DFT results

formula  space group  system  functional  remark  result  measured
Hf2N4NbZr  P-6m2  -  AM05  -  density of states within about 0.2 eV of the Fermi level 0.350 states/eV per atom  -
Pt3Ti  I4/mmm  -  r2SCAN-L  -  volume 15.4 Å³ per atom  Pt3Ti (P-3m1): volume 14.61 Å³/atom (diffraction)
CrNb2Ru  Fm-3m  -  r2SCAN-L  -  volume 15.4 Å³ per atom  -
3R-niobium(IV) sulfide  -  (0001)-plane biaxial strain: +0.5%  r²SCAN  -  density of states within about 0.2 eV of the Fermi level 0.945 states/eV per atom; mean Fermi velocity 2.131 10⁵ m/s  -
TiNiCuSi2  I-4m2  -  r²SCAN  -  formation energy -0.50 eV per atom  -
HfSe8Ti3  P1  -  rVV10  doubtful: it includes the strain energy of another functional's geometry  energy of mixing from HfSe2 and TiSe2 in the P21/c structure 8.767 meV/atom  -
LaSSbSr  R3m  fixed SrLaAsS cell  HISS+SOC  -  calculated band gap 0.19 eV  -
Cs2F2H4K3Na  C2  (001)-plane biaxial strain: +1%  r²SCAN  -  volume 23.6 Å³ per atom  -
AlIn2PSb2  Cm  -  r2SCAN0  -  calculated smallest direct gap 1.826 eV  -
Ca2GaO6Pt  R-3  at 16 GPa  rSCAN  -  density of states within about 0.2 eV of the Fermi level 0.486 states/eV per atom  -
Na2Li2TiO4  C2/m  -  MACE-MPA-0 (machine-learned potential)  -  formation energy -2.31 eV per atom  -
AsCd2P3  C2  -  r²SCAN  -  mean distance from As to its 4 nearest neighbours 2.536 Å; mean distance from P to its 4 nearest neighbours 2.436 Å  -
AgHfIrSc  F-43m  -  HSE  -  volume 18.3 Å³ per atom  -
BaLaZn4  P6/mmm  -  HSE12s  without LO-TO splitting  highest zone-center phonon frequency 149 cm⁻¹  -
LiRu2Si  Fm-3m  fixed LiCo2Si cell  HISS  -  density of states within about 0.2 eV of the Fermi level 0.586 states/eV per atom; mean Fermi velocity 7.832 10⁵ m/s  -
Pd3Zn  P-6m2  -  HSE  -  calculated band gap 0.00 eV  -
Ge5N8Sn  Pm  -  HSE  -  volume 13.0 Å³ per atom  -
AlInS4Zn  I-4  -  r²SCAN  -  static dielectric constant 8.3  -
NiV3  Pm-3n  -  r²SCAN  without LO-TO splitting  highest zone-center phonon frequency 364 cm⁻¹  -
MgAl2O4  Cmcm  -  SOGGA11  -  volume 8.6 Å³ per atom  MgAl2O4 (Fd-3m): volume 9.42 Å³/atom (diffraction)
CuAlCOCl4  P-1  -  HSE06+BSE  -  binding energy of the lowest direct exciton 3.172 eV; energy of the lowest bright exciton 2.464 eV  -
Pt2SrTi2  I4/mmm  -  HSE12s  -  calculated band gap 0.00 eV  -
Hf4InB2P  P-6m2  -  MACE-MPA-0 (machine-learned potential)  -  lowest optical phonon at the zone centre (negative if imaginary) 56.48 cm⁻¹  -
HfMoP  P-62m  fixed HfTiP cell  HSE  -  calculated band gap 0.00 eV  -
RbB3S5  P1  -  r2SCAN+SOC  doubtful  hole mass (harmonic mean over directions) 2.738 m_e  -
NiTi2  I4/mmm  -  MACE-MPA-0 (machine-learned potential)  -  formation energy -0.30 eV per atom  NiTi2 (Fd-3m): formation enthalpy -75.9 kJ/mol (solution calorimetry in liquid Al)
CdMg2Se6Zn3  P3m1  -  GGA-PBEsol  -  lowest optical phonon at the zone centre (negative if imaginary) 22.98 cm⁻¹  -
BrCs2IK2O  I4mm  -  r²SCAN  -  lowest optical phonon at the zone centre (negative if imaginary) 32.38 cm⁻¹; mean electronic relative permittivity 2.779; long-wavelength refractive index (mean over directions) 1.667  -
CdO16W4Zn3  P2  (100)-plane biaxial strain: +2%  GGA-PBEsol  -  static dielectric constant 21.8  -
Br2CaCl4SbTl  C2  ε_[001] = -1.5%, uniaxial  GGA-PBEsol  -  calculated smallest direct gap 3.036 eV  -
MgZnTiSnO6  R3  -  r2SCAN+D3(BJ)  -  static dielectric constant 16.5  -
LaNaOSe  P4/nmm  -  GGA-PBEsol  -  calculated band gap 2.72 eV  -